Crystal & Symmetry & System & Method & Remark & Result & experiment \\
\hline
tetragonal ScZrRuCu & No. 99 & - & DFT (PBEsol) & without LO-TO splitting & highest zone-center phonon 279 cm-1 & - \\
monoclinic MgGaTlSe$_2$Te$_2$ & No. 5 & - & DFT (PBEsol) & - & formation energy -0.46 eV/atom & - \\
rhombohedral In$_2$Ga$_3$P$_4$Sb & No. 160 & -1.6% equibiaxial strain in (0001) & r2SCAN meta-GGA & - & lowest optical phonon at the zone centre (negative if imaginary) 39.15 cm⁻¹ & - \\
tetragonal CsPbCl$_3$ (cesium lead chloride) & No. 140 & in the CsPbBr$_3$ lattice & HSE06 hybrid DFT & - & calculated smallest direct gap 3.309 eV & - \\
orthorhombic SiGeO$_4$ & No. 17 & m/n superlattice, m = 2, n = 2 & PET-OMat-S (machine-learned potential) & - & volume 15.9 Å³/atom & - \\
ZnSiN2 & I-42d & at 2.5 GPa & GW (G0W0 from r²SCAN) & - & calculated smallest direct gap 4.973 eV & - \\
tetragonal PdCuAsO & No. 129 & - & DFT (PBEsol) & - & elastic constant C33 105.2 GPa; elastic constant C44 7.39 GPa; Poisson's ratio (Hill average) 0.423; longitudinal speed of sound in a polycrystal 4.217 km/s; transverse speed of sound in a polycrystal 1.542 km/s; elastic Debye temperature 206.0 K & - \\
rhombohedral Ag$_3$AuSe$_2$ & No. 155 & - & PET-MAD-S 1.6 (machine-learned potential) & - & volume 22.4 Å³/atom & Ag3AuSe2 (I4132): volume 20.52 Å³/atom (diffraction) \\
rhombohedral Sc$_2$SeS & No. 160 & - & HISS & - & volume 18.7 Å³/atom & - \\
Mg5Cu3 & Cmmm & - & PET-OMat-S (machine-learned potential) & without LO-TO splitting & highest zone-center phonon 355 cm-1 & - \\
monoclinic Ag$_6$Si & No. 12 & - & HSE06 hybrid DFT & - & calculated band gap 0.00 eV & - \\
tetragonal NaCu$_2$PSe$_4$ & No. 121 & - & DFT (PBEsol) & without LO-TO splitting & highest zone-center phonon 377 cm-1 & - \\
BaSrSn & P4/nmm & - & PET-OMat-S (machine-learned potential) & - & shear modulus (Hill average) 12.15 GPa; Young's modulus (Hill average) 30.40 GPa; elastic constant C11 38.59 GPa; elastic constant C12 5.40 GPa; elastic constant C13 13.78 GPa; elastic constant C33 41.91 GPa & - \\
cubic RuPt$_3$ & No. 221 & - & r2SCAN meta-GGA & - & lattice constant a 3.900 Å; density 19.21 g/cm³; mean distance to the nearest neighbour 2.758 Å & - \\
tetragonal Hf$_2$GaBi$_3$ & No. 115 & -4.5% (001) biaxial strain, out-of-plane dimension fixed & PET-MAD-S 1.6 (machine-learned potential) & without LO-TO splitting & highest zone-center phonon 211 cm-1 & - \\
monoclinic MoTeS$_4$ & No. 10 & +3% (100) biaxial strain, out-of-plane dimension fixed & PBEsol+DMFT & - & largest lasting moment of a d shell in the paramagnet 1.783 μB; largest instantaneous moment of a d shell 2.373 μB & - \\
SbAsP6 & R3 & - & DFT (PBEsol) & - & volume 20.6 Å³/atom & - \\
tetragonal TiIrGeSi & No. 99 & in the RuIrGeSi lattice & vdW-DF2 & - & density of states within about 0.2 eV of the Fermi level 0.496 states/eV per atom; mean Fermi velocity 3.962 10⁵ m/s & - \\
Mo3STe5 & P3m1 & - & rVV10 & - & formation energy -0.12 eV/atom & - \\
orthorhombic Mo$_2$CSi & No. 44 & - & HSE03 & - & calculated band gap 0.00 eV & - \\
trigonal ZrCr$_2$SiC$_4$ & No. 156 & - & DFT (PBEsol) & - & elastic constant C11 308.0 GPa; elastic constant C12 174.3 GPa; elastic constant C13 130.7 GPa; elastic constant C33 284.3 GPa; elastic constant C44 -0.32 GPa & - \\
D022 VNi$_3$ & - & +0.75% equibiaxial strain in (001) & PET-OMAD-S (machine-learned potential) & - & energy relative to the unstrained cell 1.136 meV/atom; mean in-plane stress, positive in tension 2.245 GPa & - \\
rhombohedral W$_2$NiAl$_3$ & No. 166 & - & LAK & - & calculated band gap 0.00 eV & - \\
monoclinic NaCdI$_3$ & No. 12 & - & SevenNet-0+D3(BJ) (machine-learned potential) & without LO-TO splitting & highest zone-center phonon 150 cm-1 & - \\